Calculated properties

LiOH·H2O [C2/m] by r2SCAN+rVV10 -> V/N 7.3 Å³ per atom; vs expt.: volume 7.59 Å³/atom (diffraction)
ScMoSbO6 [Cmmm] by r2SCAN+rVV10 -> V/N 11.6 Å³ per atom
TmWO3(PO4) [P21] by r2SCAN+rVV10 -> V/N 12.3 Å³ per atom
SnNbF6 [I4/m] by r2SCAN+rVV10 -> V/N 15.8 Å³ per atom
Sn24Si11P [P-3], NM calculation by r²SCAN -> V/N 29.6 Å³ per atom
GeV3OS4 [P2] by r2SCAN+rVV10 -> V/N 16.2 Å³ per atom
Cu5SeS4 [C2/m] by r2SCAN+rVV10 -> V/N 17.1 Å³ per atom
SbAsTe2Se [C2/m] by r2SCAN+rVV10 -> V/N 29.2 Å³ per atom
Ba3MoO5 [I4/mcm] by r²SCAN -> V/N 18.1 Å³ per atom
Co2Au2Se5 [Pm] by r2SCAN+rVV10 -> V/N 18.9 Å³ per atom
Ba3Ge2 [R-3] by r²SCAN -> V/N 39.8 Å³ per atom
AlNbO3 [P2/c] by r²SCAN -> V/N 10.0 Å³ per atom
LiYVO4 [Pnma] by r2SCAN+U -> V/N 12.8 Å³ per atom
Sc7Ni3P3S5 [Pmm2] by r²SCAN -> V/N 17.3 Å³ per atom
Ru4B5 [P63/mmc] by r²SCAN -> V/N 9.7 Å³ per atom
OsReCN3 [P21] by r²SCAN -> V/N 9.1 Å³ per atom
BiSnGeO5 [I41] by r2SCAN+rVV10 -> V/N 12.4 Å³ per atom
Ni2SnRuO6 [Pmn21] by r2SCAN+U+rVV10 -> V/N 10.4 Å³ per atom
MgCuAs [Pnma] by r²SCAN -> V/N 16.2 Å³ per atom; vs expt.: MgCuAs (P4/nmm): volume 16.31 Å³/atom (diffraction)
CaMn3O4 [P63mc] by r²SCAN -> V/N 13.9 Å³ per atom
Sc6MnNi [Amm2] by r²SCAN -> V/N 21.0 Å³ per atom
RbNdNb2O6 [P-1], NM calculation by r²SCAN -> V/N 16.8 Å³ per atom
AlF [P4/mmm] by r²SCAN -> V/N 13.6 Å³ per atom
Mg5B2 [Cmmm] by r²SCAN -> V/N 16.7 Å³ per atom
Co2Sn2Ge [P-3m1] by r²SCAN -> V/N 22.8 Å³ per atom
B2AsP [I-42d] by r2SCAN+rVV10 -> V/N 12.6 Å³ per atom
NiSe [P21/c] by r²SCAN -> V/N 16.8 Å³ per atom; vs expt.: NiSe (P63/mmc): volume 15.55 Å³/atom (diffraction)
Tl3GaSb4 [P-43m] by r²SCAN -> V/N 35.2 Å³ per atom
Hf3PtC2 [P63/mmc] by r²SCAN -> V/N 14.7 Å³ per atom
Mo3C2 [Fddd] by r²SCAN -> V/N 11.6 Å³ per atom
Al2RuO5 [C2/c] by r²SCAN -> V/N 9.2 Å³ per atom
ZnHfMoO6 [P-421m] by r²SCAN -> V/N 11.6 Å³ per atom